Computed values

| Compound | Space group | Method | Remark | Formation energy [eV per atom] | experiment |
|---|---|---|---|---|---|
| Ca2PCl | R-3m | PET-OMat-S (machine-learned potential) | - | -1.74 | - |
| Zr4CuAg | P4/mmm | DFT (r2SCAN) | - | -0.12 | - |
| HfCo2Si2 | I4/mmm | hybrid DFT (HSE06) | doubtful: it includes the strain energy of another functional's geometry | -0.62 | - |
| PdNiP | P-62m | DFT (PBEsol) | - | -0.54 | - |
| CaAuP | P63/mmc, hexagonal | DFT (r2SCAN) | - | -1.01 | - |
| Ca2WSe5 | C2, monoclinic | DFT (r2SCAN) | - | -1.12 | - |
| LaTiNO2 | I212121 | r2SCAN+D3(BJ) | - | -3.05 | - |
| In5GaAs3Sb3 | P3m1 | BEEF-vdW | doubtful: it includes the strain energy of another functional's geometry | -0.12 | - |
| Ta2RuRh | Fm-3m, cubic | SCAN | - | -0.28 | - |
| IrRhAl4 | C2/m, monoclinic | MACE-MPA-0 (machine-learned potential) | - | -0.76 | - |
| Ga3SeS | P2/m | SevenNet-0 (machine-learned potential) | doubtful: it relaxed to a cell whose proportions differ from the given one's by over 8% | -0.35 | - |
| Cd2HgIn3Sb3S3 | Cm, monoclinic | DFT (PBEsol) | - | -0.24 | - |
| Mg4SnGeO8 | F-43m, cubic | r2SCAN+D3(BJ)-ATM | - | -2.55 | - |
| ZnCdAl2Br8 | P1, triclinic | rVV10 | - | -1.22 | - |
| SnSiO4 | P2221, orthorhombic | AM05 | doubtful: it includes the strain energy of another functional's geometry | -2.01 | - |
| Pt5Al3 | Cmmm, orthorhombic | DFT (PBEsol) | - | -0.92 | Pt5Al3 (Pbam): formation enthalpy = -704 kJ/mol (quoted from the de Boer and Pretorius compilations) |
| TaW2Ru2 | I4/mmm, tetragonal | r2SCAN+SOC | - | 0.11 | - |
| Ca2AgAu | Amm2, orthorhombic | hybrid DFT (HSE06) | doubtful: it includes the strain energy of another functional's geometry | -0.52 | - |
| Na6OTe2 | P-3m1, trigonal | hybrid DFT (HSE06) | doubtful: it includes the strain energy of another functional's geometry | -1.08 | - |
| Ga2SnSi3O11 | P1 | MS1 | doubtful: it includes the strain energy of another functional's geometry | -2.27 | - |
| CaMgAu2Si | I-4m2, tetragonal | MACE-MPA-0 (machine-learned potential) | - | -0.55 | - |
| Ag2PbGeCl6 | R3, rhombohedral | MACE-MPA-0 (machine-learned potential) | - | -0.88 | - |
| LuHOSe | P21/m, monoclinic | DFT (r2SCAN) | - | -2.12 | - |
| Cu5Ag3 | Amm2 | DFT-LDA | doubtful: it includes the strain energy of another functional's geometry | 0.13 | - |